* Hg2Zn3S2Se3 [R3m]: PBEsol (remark: without LO-TO splitting) ω_max(Γ) 311 1/cm
* trigonal Al3Ti3Si2C4 [P-3m1]: PBEsol (remark: without LO-TO splitting) ω_max(Γ) 713 1/cm
* tetragonal Zn2CuZr3 [P4/mmm], on the lattice of Ti3CuZn2: MACE-MPA-0 (machine-learned potential) (remark: without LO-TO splitting) ω_max(Γ) 271 1/cm
* tetragonal GaTaP [P4/nmm]: HSE03 (remark: without LO-TO splitting) ω_max(Γ) 344 1/cm
* trigonal Lu2SSeH2 [P-3m1]: MACE-MPA-0+D3(BJ) (machine-learned potential) (remark: without LO-TO splitting) ω_max(Γ) 1232 1/cm
* wurtzite BeS [P6_3mc]: PBEsol (remark: without LO-TO splitting) ω_max(Γ) 611 1/cm
* rhombohedral Sn2RbCsO3 [R-3m], -1.6% biaxial strain in the (10-10) plane: r²SCAN (remark: without LO-TO splitting) ω_max(Γ) 702 1/cm
* tetragonal Mg3YCa2 [P4/mmm]: PET-MAD-S 1.6 (machine-learned potential) (remark: without LO-TO splitting) ω_max(Γ) 213 1/cm
* W2Ta [Cmcm]: r²SCAN (remark: without LO-TO splitting) ω_max(Γ) 213 1/cm
* rhombohedral ZnHg6S2Se5 [R3m]: Stillinger-Weber (force field) (remark: without LO-TO splitting) ω_max(Γ) 340 1/cm
* TeSbI [P3m1]: rVV10 (remark: without LO-TO splitting) ω_max(Γ) 167 1/cm
* trigonal Sn3Pb3S2Se4 [P-3m1], +2.25% uniaxial strain along [1-100]: SG4 (remark: without LO-TO splitting) ω_max(Γ) 223 1/cm
* cubic FeSrO3, -1.5% biaxial strain in the (110) plane: SevenNet-0 (machine-learned potential) (remark: without LO-TO splitting) ω_max(Γ) 492 1/cm [experimental value: unstrained FeSrO3 (cubic perovskite, Pm-3m): highest zone-centre phonon = 559 cm⁻¹ (300 K, far-infrared ellipsometry)]
* triclinic LaInNa2IBr5 [P1]: PET-MAD-S 1.6 (machine-learned potential) (remark: without LO-TO splitting) ω_max(Γ) 164 1/cm
* Ti3Ag [Pm-3n], -3% biaxial strain in the (001) plane, other dimensions held: r²SCAN (remark: without LO-TO splitting) ω_max(Γ) 318 1/cm
* orthorhombic PdKCsCl4 [Pmmm], +3% biaxial strain in the (001) plane: r²SCAN (remark: without LO-TO splitting) ω_max(Γ) 316 1/cm
* orthorhombic IrV5 [Cmmm]: PBEsol (remark: without LO-TO splitting) ω_max(Γ) 312 1/cm
* trigonal AlSiTe3 [P-31m], on the lattice of InSiTe3: r2SCAN+rVV10 (remark: without LO-TO splitting) ω_max(Γ) 500 1/cm
* monoclinic PtZrS4 [Cm]: HSE06+D3(BJ) (remark: without LO-TO splitting) ω_max(Γ) 387 1/cm
* cubic HfAg3LiSe4 [P-43m]: PBEsol (remark: without LO-TO splitting) ω_max(Γ) 229 1/cm
* TaV2C2 [Immm]: r²SCAN (remark: without LO-TO splitting) ω_max(Γ) 716 1/cm
* trigonal IrRuMoO6 [P3m1], +0.5% biaxial strain in the (0001) plane: PET-OMat-S (machine-learned potential) (remark: without LO-TO splitting) ω_max(Γ) 595 1/cm
* tetragonal Bi2O2Te [I4/mmm], +0.8% biaxial strain in the (110) plane: HSE06 (remark: without LO-TO splitting) ω_max(Γ) 403 1/cm
* kesterite Cu2ZnSnSe4 [I-4], +1% biaxial strain in the (001) plane: PBEsol (remark: without LO-TO splitting) ω_max(Γ) 219 1/cm [experimental value: unstrained Cu2ZnSnSe4 (I-4): highest zone-centre phonon = 236 cm⁻¹ (powder, Raman)]
* tetragonal VHf3CN2 [I4mm]: PBEsol (remark: without LO-TO splitting) ω_max(Γ) 666 1/cm
* tetragonal ZnPt2ScLa [I-4m2], +3% biaxial strain in the (001) plane, other dimensions held: HSEsol (remark: without LO-TO splitting) ω_max(Γ) 227 1/cm
* trigonal CdLiCsO2 [P3m1]: MACE-MPA-0 (machine-learned potential) (remark: without LO-TO splitting) ω_max(Γ) 459 1/cm
* tetragonal Mg2Sr2SiGe [P4mm], -2.25% uniaxial strain along [110], other dimensions held: HSE06 (remark: without LO-TO splitting) ω_max(Γ) 306 1/cm
* Ag3VTe4 [P-43m]: HISS (remark: without LO-TO splitting) ω_max(Γ) 278 1/cm
* HfBe2 [P6/mmm]: PBEsol (remark: without LO-TO splitting) ω_max(Γ) 627 1/cm
* 2H-MoTe2 [P63/mmc], -1% uniaxial strain along [11-20]: rev-vdW-DF2 (remark: without LO-TO splitting) ω_max(Γ) 284 1/cm [experimental value: unstrained MoTe2 (P63/mmc): highest zone-centre phonon = 290 cm⁻¹ (micro-Raman)]
* BaAgC2 [P4/mmm]: SevenNet-l3i5 (machine-learned potential) (remark: without LO-TO splitting) ω_max(Γ) 562 1/cm